Computed values

- Ta$_3$Bi$_4$LiO$_{14}$ (space group C2/c): r²SCAN+D3(BJ) formation energy per atom -2.33 eV atom⁻¹
- SnPbGePAs (space group P1), at the lattice parameters of CdSnGePAs: HSE06 density of states N(E) averaged over approximately E$_F$ ± 0.2 eV 0.253 states/eV per atom
- V$_2$TaHfC$_4$ (space group C2/m): r2SCAN lattice parameter along the a axis 10.17 Å, b-axis length 3.090 Å, c 5.360 Å, ρ 10.21 g/cm^3, mean nearest-neighbour distance 2.139 Å, interaxial angle β in the conventional cell 100.2 deg
- FeScBa$_2$O$_6$ (space group Fm$\bar{3}$m): HSE06 calculated band gap 1.50 eV
- Hf$_2$NbCr$_3$N$_6$ (space group P3m1), pressurized to 2.5 GPa: PBEsol cell volume per atom 9.7 Å3/atom
- ZnPtFeTi (space group F$\bar{4}$3m): MACE-MPA-0 (machine-learned potential) c$_{44}$ 88.69 GPa, largest normal-mode wavenumber at the simulation cell's Brillouin-zone center 235.0 cm⁻¹, isotropic Poisson ratio (VRH) 0.418, longitudinal sound speed in the polycrystalline material 4.364 km/s, polycrystalline transverse sound velocity 1.634 km/s, Θ$_D$ (elastic) 229.5 K
- AgLi$_2$AsI$_6$ (space group R$\bar{3}$), pressurized to 4 GPa: B3PW91 calculated band gap 2.86 eV
- Ca$_5$P$_8$ (space group C2/m), +2% biaxial (001) strain at constant perpendicular cell length: LDA m$_e$* 0.51 mₑ
- InLaS$_2$ (space group R$\bar{3}$m): HSE06 calculated band gap 2.18 eV
- ZrHf$_5$S$_3$ (space group R3): PBEsol density of states N(E) averaged over approximately E$_F$ ± 0.2 eV 0.299 states/eV per atom, G$_{VRH}$ 59.25 GPa, isotropic Young's modulus in the Voigt–Reuss–Hill (VRH) scheme 156.1 GPa, c$_{11}$ 211.7 GPa, c$_{12}$ 90.24 GPa, c$_{13}$ 116.1 GPa
- L12 Pd$_3$Ti, -2.4% equibiaxial strain in (111): SevenNet-l3i5 (machine-learned potential) cell volume per atom 14.8 Å3/atom [experimental value: unstrained Pd3Ti (Pm-3m): volume 13.94 Å³/atom (diffraction)]
- Hf4NiSb (space group P4/mcc): SevenNet-0 (machine-learned potential) bulk modulus 129 GPa